{"formula": "MoSSe", "sg": "#186", "case": "uniaxially strained by -0.8% along [11̄00]", "xc": "GW (G0W0 from PBE)", "remark": "doubtful", "calculated band gap [eV]": 0.52, "experiment": "MoSSe (P3m1): optical gap = 1.68 eV (film, 1 layer, photoluminescence)"}
{"formula": "Pb₂CaCl₆", "sg": "#139", "xc": "HSE06@PBE", "calculated band gap [eV]": 3.70}
{"formula": "KI", "sg": "P63/mmc", "case": "at 1 GPa", "xc": "PBE+D3", "calculated band gap [eV]": 3.90, "experiment": "KI (B1 (NaCl-type), Fm-3m) at ambient pressure: band gap = 6.2 eV"}
{"formula": "B₂CS", "sg": "#156", "xc": "rev-vdW-DF2", "calculated band gap [eV]": 1.38}
{"formula": "AlInGa₂O₆", "sg": "#164", "xc": "GW (G0W0 from PBE)", "calculated band gap [eV]": 3.82}
{"formula": "CaCu₂S₂", "sg": "#139", "xc": "PBE0", "calculated band gap [eV]": 2.83}
{"formula": "AlW2", "sg": "Fmmm", "xc": "r²SCAN", "calculated band gap [eV]": 0.00}
{"formula": "Sn2Si", "sg": "Imma", "xc": "r²SCAN", "calculated band gap [eV]": 0.00}
{"formula": "MgTl₂C₂", "sg": "#164", "xc": "LDA", "calculated band gap [eV]": 0.00}
{"formula": "MoSeO₄", "sg": "#10", "case": "7.5 GPa", "xc": "GGA-PBE", "calculated band gap [eV]": 0.00}
{"formula": "Tl₂SnPbI₆", "sg": "#83", "case": "in the Cs₂SnPbI₆ lattice", "xc": "HSEsol", "calculated band gap [eV]": 1.77}
{"formula": "In₂Si₂O₇", "sg": "#12", "xc": "PBEsol0", "calculated band gap [eV]": 5.13}
{"formula": "Ga₂AlSb₃", "sg": "#44", "case": "uniaxially strained by -3% along [100], zero transverse strain", "xc": "GGA-PBE", "calculated band gap [eV]": 0.59}
{"formula": "ordered Ta₀.₂₅Nb₀.₇₅Bi", "sg": "#5", "xc": "r²SCAN", "calculated band gap [eV]": 0.00}
{"formula": "WSiC₂", "sg": "#31", "case": "(010) biaxial strain, ε = +2.25%", "xc": "WC", "calculated band gap [eV]": 0.00}
{"formula": "CaSrHf₂O₆", "sg": "#123", "case": "10 GPa", "xc": "HSE06@PBE", "calculated band gap [eV]": 5.67}
{"formula": "ordered Mg₀.₈Zn₀.₂O", "sg": "#87", "xc": "HSE06@PBE", "calculated band gap [eV]": 4.98}
{"formula": "Si3GeSn2", "sg": "Imm2", "case": "-2% biaxial strain in the (001) plane", "xc": "RPBE", "calculated band gap [eV]": 0.00}
{"formula": "ordered Mg₀.₅Zn₀.₅O", "sg": "#156", "case": "(101̄0) biaxial strain, ε = -1%", "xc": "r²SCAN", "calculated band gap [eV]": 3.05, "experiment": "Mg0.5Zn0.5O (alloy, P63mc): band gap = 4.5 eV (film)"}
{"formula": "Th₂FeS₅", "sg": "#15", "case": "alternating spin-up and spin-down (001) planes", "xc": "HSE06", "calculated band gap [eV]": 2.43}
{"formula": "In₂GaPSb₂", "sg": "#119", "case": "uniaxially strained by +2% along [001], zero transverse strain", "xc": "r²SCAN", "calculated band gap [eV]": 0.00}
{"formula": "SI", "sg": "#41", "xc": "r2SCAN+D3(BJ)", "calculated band gap [eV]": 1.44}
{"formula": "ordered Zr₀.₂₅Ti₀.₇₅Si", "sg": "#6", "case": "(100) biaxial strain, ε = +3%", "xc": "LDA", "calculated band gap [eV]": 0.00}
{"formula": "KMgP", "sg": "#129", "case": "(110) in-plane biaxial strain of -4.5%, no out-of-plane cell relaxation", "xc": "GW (G0W0 from PBE)", "calculated band gap [eV]": 3.16}
{"formula": "HfMo₂TiO₈", "sg": "#10", "case": "uniaxially strained by +0.5% along [001]", "xc": "HSE06", "calculated band gap [eV]": 0.00}
{"formula": "Zn2SSe", "sg": "P3m1", "case": "+2% uniaxial strain along [11-20], other dimensions held", "xc": "r²SCAN", "calculated band gap [eV]": 1.83}
{"formula": "Zr₅TaC₄", "sg": "#156", "case": "4.5 GPa", "xc": "PW91", "calculated band gap [eV]": 0.00}
{"formula": "CsCl", "sg": "#194", "xc": "GW (G0W0 from PBE)", "calculated band gap [eV]": 7.24, "experiment": "CsCl (Pm-3m): band gap = 8.3 eV"}
{"formula": "ordered Hf₀.₂₅Ti₀.₇₅Si₂", "sg": "#21", "xc": "r²SCAN", "calculated band gap [eV]": 0.00}
{"formula": "Ba2TiNbO6", "sg": "P4/mmm", "case": "+1% uniaxial strain along [100]", "xc": "vdW-DF-cx", "calculated band gap [eV]": 0.00}
{"formula": "ordered Ge₀.₃₇₅Si₀.₆₂₅", "sg": "#15", "xc": "PBE0", "calculated band gap [eV]": 1.79}
{"formula": "CoSn2", "sg": "I4/mcm", "case": "+3% biaxial strain in the (001) plane, other dimensions held", "xc": "GGA-PBEsol", "calculated band gap [eV]": 0.00}